Formula & Symmetry & experiment & Theory & Average volume per atom [Å³ per atom] \\
\hline
Ir-Bi compound IrBi4 & I41/a & IrBi4 (R-3m): volume 31.76 Å³/atom (293 K, diffraction) & r2SCAN+rVV10 & 28.1 \\
FeV3O8 & C2 & - & r2SCAN+U & 22.5 \\
InTa2Se4 & Imm2 & - & r2SCAN+rVV10 & 24.4 \\
La-Mg-Ag compound La3MgAg2 & P4/mmm & - & r2SCAN & 29.0 \\
RbKLiAlF6 & R-3m & - & r2SCAN & 12.9 \\
indium tin telluride (In3SnTe4) & I4/mmm & - & r2SCAN+rVV10 & 30.2 \\
BaPtGe3 & I4mm & volume 21.31 Å³/atom (293 K, diffraction) & r2SCAN & 21.7 \\
NaPb2AcS4 & I4/mmm & - & r2SCAN+rVV10 & 26.4 \\
chromium iron silicide (Cr3Fe2Si2) & R3m & - & r2SCAN & 11.2 \\
Ca-Pd-Al compound Ca2Pd2Al3 & C2/m & - & r2SCAN & 20.4 \\
Rb2BeAsH & P21/m & - & r2SCAN+rVV10 & 25.4 \\
FeRhIr2 & I4/mmm & - & r2SCAN & 13.7 \\